Computed values

According to PBE, a thin film exposing the (101̄0) face of Ag1 Ge1 Ti1 (approximately 12 Å thick, indexed in the ordered unit cell, with Zn on the outermost Ag sites) has a work function φ of 4.06 eV. According to HSE06@PBE, the (010) Mg1 O2 Zn1 surface (Cm) (d_slab = 6.5 Å) has a theoretical direct gap E_g,dir of 3.872 eV. As measured, Mg1 O2 Zn1 (alloy, P63mc) has a band gap of 4.5 eV (film). At the LDA level, a Sn substitutional on Sb (Sn_Sb) in Al1 As1 In1 Sb1 (P3m1) (on 1 of 9 sublattice sites) shows a lattice constant a of 4.237 Å, a lattice constant c of 7.136 Å, an average of the 4 shortest interatomic distances from the doping site of 2.669 Å and a relative change in volume per atom of -0.404 %. According to r2SCAN+rVV10, the (001) surface of LuNbO4 (P2/c) (10.4 Å film) has a conduction band minimum below the vacuum level of 3.82 eV. At the PBE level, Ba2 Ca1 O12 Sr1 Ti4 (Imm2) shows a theoretical electronic band gap of 2.07 eV. According to PBE0@PBE, the (101̄0) layered hexagonal AlN surface (d_slab = 11.4 Å) has a theoretical direct gap E_g,dir of 3.768 eV. Measurements on AlN (F-43m) find a smallest direct gap of 5.93 eV (film, spectroscopic ellipsometry). At the LDA level, NaZnSb (P4/nmm) (remark: doubtful: it includes the strain energy of another functional's geometry) shows an enthalpy of formation of -0.28 eV/atom. At the MACE-MPA-0 (machine-learned potential) level, Hf1 O8 Si2 Th1 (I4̄m2) shows an enthalpy of formation of -3.40 eV/atom. At the PW91 level, Hf1 O8 Si2 Zr1 (I4̄) shows a theoretical widest band gap in the vicinity of the Fermi level of 4.169 eV and a theoretical ε(lowest unoccupied) − ε(highest occupied) of 4.169 eV. According to PBE, Ag4 Ge1 Mg2 Si1 Te8 (C2) (remark: doubtful: it includes the strain energy of another functional's geometry) has a mixing enthalpy with respect to I4̄ MgAg₂GeTe₄ and I4̄ MgAg₂SiTe₄ of 0.540 meV per atom. According to r2SCAN, SrCdF4 (R-3m) has a theoretical widest band gap in the vicinity of the Fermi level of 4.901 eV and a theoretical ε(lowest unoccupied) − ε(highest occupied) of 4.901 eV. According to PBE, the (100) zircon-type ZrSiO₄ surface (d_slab = 9.9 Å) (remark: doubtful: it includes the strain energy of another functional's geometry) has a specific surface energy of 0.83 J/m^2.